Calculated properties

Calculations on TiNbAlC (titanium niobium aluminum carbide) (space group P6̄m2) (uniaxially strained by +3% along [0001]) with PET-MAD-S 1.6 (machine-learned potential) (remark: without LO-TO splitting) yield a highest zone-center phonon frequency of 652 cm⁻¹. Calculations on silicon with DFT-r2SCAN yield a volume of 20.1 Å³ per atom. In the lab, it shows a volume of 20.02 Å³/atom (diffraction). Calculations on SnSi2O6 (space group C222) (-2.4% uniaxial strain along [010]) with DFT-PBEsol yield a calculated band gap of 3.30 eV. Calculations on dicopper tin trisulfide (space group Cc) with DFT-PBEsol yield a volume of 19.6 Å³ per atom. Measurements on it find a volume of 20.11 Å³/atom (diffraction). Calculations on NbTi₃Si₈ (niobium titanium silicide) (space group Pmm2) with DFT-PBEsol yield a formation energy of -0.63 eV per atom. Calculations on Sn₃Pb₃Si₂ (tin lead silicide) (space group P3m1) (uniaxially strained by +2% along [11̄00]) with DFT-PBE yield a volume of 35.0 Å³ per atom. With DFT-PBE, we obtain for Ta2Nb2AsBi3 (space group C2) (remark: doubtful: it includes the strain energy of another functional's geometry) a formation energy of 0.32 eV per atom. Calculations on lithium copper vanadate (space group Imma) ((010)-plane biaxial strain: -1.5%) with DFT (LDA) (remark: doubtful: the cell isn't fully relaxed) yield a largest spin moment on one atom of 0.000 μB, an energy relative to the unstrained cell of 1.954 meV/atom and a mean in-plane stress, positive in tension of -2.809 GPa. In the lab, unstrained LiCuVO4 (orthorhombically distorted inverse spinel, Imma) shows an ordered moment of 0.31 μB (single crystal, for Cu, elastic neutron diffraction). With DFT (LDA), we obtain for AuCu2 (space group I4/mmm) a density of states within about 0.2 eV of the Fermi level of 0.299 states/eV per atom and a mean Fermi velocity of 10.40 10⁵ m/s. With MACE-MPA-0 (machine-learned potential), we obtain for TaNbP₂ (tantalum niobium phosphide) (space group Pc) a volume of 15.5 Å³ per atom. With PET-OMat-S (machine-learned potential), we obtain for Ga3PAsSb (space group P3m1) (remark: without LO-TO splitting) a highest zone-center phonon frequency of 334 cm⁻¹. With optB88-vdW, we obtain for CuInClBr (space group Amm2) (remark: doubtful) a density of states within about 0.2 eV of the Fermi level of 0.252 states/eV per atom. Calculations on Al₄P₂AsSb (space group Pmm2) (uniaxially strained by -1.5% along [001]) with DFT-PBEsol yield a volume of 22.9 Å³ per atom. With DFT-PBEsol, we obtain for YFe3 (space group R-3m) (-2% biaxial strain in the (0001) plane) a lattice constant a of 4.882 Å, a lattice constant c of 24.18 Å, a density of 7.679 g/cm³, a mean distance to the nearest neighbour of 2.516 Å, a shortest distance from Y to its first shell of neighbours of 2.819 Å and a longest distance from Y to its first shell of neighbours of 3.430 Å. Experimentally, unstrained YFe3 (PuNi3 type, R-3m) has a = 5.133, c = 24.6 Å. With DFT-PBE, we obtain for NbPb₂CGe₂ (space group P3m1) a volume of 22.9 Å³ per atom. With rSCAN, we obtain for W5Mo3 (space group P2) (at 12 GPa) a density of states within about 0.2 eV of the Fermi level of 0.455 states/eV per atom. With PBE+D3(BJ), we obtain for Cd₂AsCl (space group P3m1) a lowest optical phonon at the zone centre (negative if imaginary) of 32.02 cm⁻¹. Calculations on GaAlAsSb (space group P3m1) (uniaxially strained by -0.8% along [0001]) with PET-OMAD-S (machine-learned potential) (remark: without LO-TO splitting) yield a highest zone-center phonon frequency of 320 cm⁻¹. With revPBE+D3(BJ), we obtain for MgZnO₂ (magnesium zinc oxide) (space group P6̄m2) (uniaxially strained by +0.8% along [0001]) a calculated smallest direct gap of 2.225 eV. As measured, MgZnO2 (alloy, P63mc) has a band gap of 4.5 eV (film). With DFT (LDA), we obtain for monoclinic indium monoselenide (uniaxial [010] strain of +2.25%, laterally clamped) a calculated band gap of 0.50 eV. When unstrained InSe (γ, R3m) is measured, the band gap is 1.25 eV (single crystal, 298 K, PL peak energy, exfoliated multilayer flake about 20 nm thick, photoluminescence). With HSEsol, we obtain for ZrCoP (zirconium cobalt phosphide) (space group F4̄3m) a calculated smallest direct gap of 2.803 eV. Calculations on CdHgSTe (space group P3m1) (uniaxially strained by +1% along [0001]) with DFT-PBE yield a mean transverse strain of -0.294 %. Calculations on tetragonal hafnia ((110)-plane biaxial strain: +3%) with DFT-PBE yield a strain normal to the (110) plane of -1.190 %. With MACE-MPA-0 (machine-learned potential), we obtain for γ-titanium aluminide ((100)-plane biaxial strain: +1.2%) a volume of 16.4 Å³ per atom. Calculations on CdHg₂Se₃ (cadmium mercury selenide) (space group Cm) with PBEsol+D3 yield a volume of 28.1 Å³ per atom. With PBE+U, we obtain for Ni3TeO6 (space group R3) a lattice constant a of 5.166 Å and a lattice constant c of 13.94 Å. In experiments on it, a = 5.109, c = 13.767 Å (292 K, X-ray diffraction). Calculations on TiPtS₄ (titanium platinum sulfide) (space group P2/m) with PET-OMAD-S+D3(BJ) (machine-learned potential) yield a lowest optical phonon at the zone centre (negative if imaginary) of -170.3 cm⁻¹. With HSE06@PBE, we obtain for 3R-MoSSe a calculated smallest direct gap of 2.207 eV. With DFT-r2SCAN, we obtain for rutile MgF2 (space group P42/mnm) (at 2.5 GPa) a change in volume of -2.132 %. With DFT-PBE, we obtain for Si₂GeO₆ (space group C2) a mean electron effective mass of 0.54 electron masses. With DFT-PBEsol, we obtain for Sc₂In₃GaN₆ (scandium indium gallium nitride) (space group Cm) ((001) plane strained biaxially by +2.4%, remaining dimensions unchanged) a mean distance to the nearest neighbour of 2.207 Å, a shortest distance from N to its first shell of neighbours of 2.155 Å and a longest distance from N to its first shell of neighbours of 2.498 Å. With DFT (LDA), we obtain for MgCd₂HgTe₄ (magnesium cadmium mercury telluride) (space group Cm) (remark: doubtful: it includes the strain energy of another functional's geometry) a formation energy of -0.40 eV per atom.